Crystal	Symmetry	System	Method	Remark	Result	experiment
hexagonal Ti<sub>4</sub>InAs<sub>3</sub>	P6<sub>3</sub>/mmc	under biaxial strain of +3% in the (11-20) plane, other dimensions fixed	DFT-PBEsol	-	density of states within about 0.4 eV of the Fermi energy 0.670 states/eV per atom; ΔE vs. the undeformed cell 22.36 meV atom⁻¹; mean in-plane stress σ<sub>∥</sub> (positive = tensile) 6.500 GPa	-
orthorhombic CoPtZnO<sub>4</sub>	Imma	-	optB88-vdW	-	density of states within about 0.4 eV of the Fermi energy 0.569 states/eV per atom; spin polarization near E<sub>F</sub> -46.87 %; maximum local spin moment 2.407 μ_B	-
triclinic C<sub>4</sub>N<sub>5</sub>S<sub>3</sub>	P-1	-	r2SCAN+D3(BJ)	-	density of states within about 0.4 eV of the Fermi energy 0.182 states/eV per atom	-
Ta2TiVO8	Cmmm	-	LDA+U	-	density of states within about 0.4 eV of the Fermi energy 0.263 states/eV per atom; spin polarization near E<sub>F</sub> 49.68 %; maximum local spin moment 2.305 μ_B	-
trigonal Mn<sub>3</sub>NbZn<sub>8</sub>	P3m1	-	DFT (LDA)	-	density of states within about 0.4 eV of the Fermi energy 0.608 states/eV per atom; spin polarization near E<sub>F</sub> -41.31 %	-
rhombohedral Zr<sub>7</sub>Rh<sub>6</sub>	R-3m	-	DFT-PBEsol	-	density of states within about 0.4 eV of the Fermi energy 0.827 states/eV per atom	-
Ba5ZnCd5	Amm2	+2% biaxial strain in the (001) plane, other dimensions held	DFT-HSE06	-	density of states within about 0.4 eV of the Fermi energy 0.807 states/eV per atom; ΔE vs. the undeformed cell 4.359 meV atom⁻¹; mean in-plane stress σ<sub>∥</sub> (positive = tensile) 0.888 GPa	-
monoclinic CeY<sub>3</sub>Rh<sub>4</sub>P<sub>4</sub>	C2	(001) in-plane biaxial strain of +2%	DFT-r2SCAN	doubtful: the average over energy may be far from the value at the Fermi level itself, and can even change the other way	density of states within about 0.4 eV of the Fermi energy 0.872 states/eV per atom	-
Bi2Ir2O7	Fd-3m	-	TPSS	-	density of states within about 0.4 eV of the Fermi energy 0.348 states/eV per atom	-
rhombohedral TiNbCo<sub>4</sub>	R3m	-	DFT-r2SCAN	doubtful	density of states within about 0.4 eV of the Fermi energy 1.125 states/eV per atom; spin polarization near E<sub>F</sub> -6.78 %; maximum local spin moment 1.527 μ_B; total-energy difference E − E(ordered F-43m) -13.33 meV atom⁻¹	-
tetragonal CrAu<sub>4</sub>	I4/m	up-up-down magnetic order	HISS	-	density of states within about 0.4 eV of the Fermi energy 0.247 states/eV per atom; spin polarization near E<sub>F</sub> -1.70 %; maximum local spin moment 4.166 μ_B; E − E(FM start) -32.74 meV per Cr atom	CrAu4 (Au4X structure, I4/m): ordered moment 3.2 μB (for Cr, literature magnetic measurement)
CrN	I4/mmm	-	TASK	-	density of states within about 0.4 eV of the Fermi energy 0.277 states/eV per atom; maximum local spin moment 2.776 μ_B	CrN (phase not stated): ordered moment 2.4 μB (for Cr, 77 K)
monoclinic Zr<sub>3</sub>W<sub>3</sub>C<sub>5</sub>	Cm	(001) in-plane biaxial strain of -2%	vdW-DF-cx	-	density of states within about 0.4 eV of the Fermi energy 0.366 states/eV per atom	-
tetragonal Sr<sub>4</sub>WSnO<sub>8</sub>	P4/mmm	[100] axis strained uniaxially by +3%	DFT-PBEsol	-	density of states within about 0.4 eV of the Fermi energy 0.228 states/eV per atom; ΔE vs. the undeformed cell 8.642 meV atom⁻¹; uniaxial stress (+ tensile, − compressive) 6.099 GPa	-
Ba2Bi2S7	Imma	-	DFT-PBEsol	doubtful	density of states within about 0.4 eV of the Fermi energy 0.245 states/eV per atom	-
monoclinic Ta<sub>2</sub>Ru<sub>3</sub>CrN<sub>6</sub>	C2/m	-	DFT-PBEsol	-	density of states within about 0.4 eV of the Fermi energy 0.752 states/eV per atom	-